MgTlBiCl₆ (P312, #149), +2.4% (112̄0) biaxial strain by HSE → computed minimum direct energy gap 4.619 eV, energy relative to the unstrained structure 2.408 meV/atom, average of the two in-plane principal stresses (tension taken as positive) 0.496 GPa
La₂SeF₂Cl₂ (R3̄m, #166), +2.4% [11̄00] uniaxial strain, lateral dimensions fixed by HSE06+D3(BJ) → computed minimum direct energy gap 3.707 eV, energy relative to the unstrained structure 5.175 meV/atom, uniaxial stress (tension positive) 3.069 GPa
hexagonal La2O3 (P-3m1), +0.75% uniaxial strain along [1-100] by HSE → computed minimum direct energy gap 5.406 eV, energy relative to the unstrained structure 0.237 meV/atom, uniaxial stress (tension positive) 0.586 GPa [experiment: La2O3 (C-form, Ia-3): optical gap = 5.6 eV (film, onset of strong absorption, UV absorption edge)]
LiBO2 (I-42d) by HSE → computed minimum direct energy gap 9.277 eV [experiment: LiBO2 (P21/c): optical gap = 7.56 eV (vacuum-UV transmission cutoff)]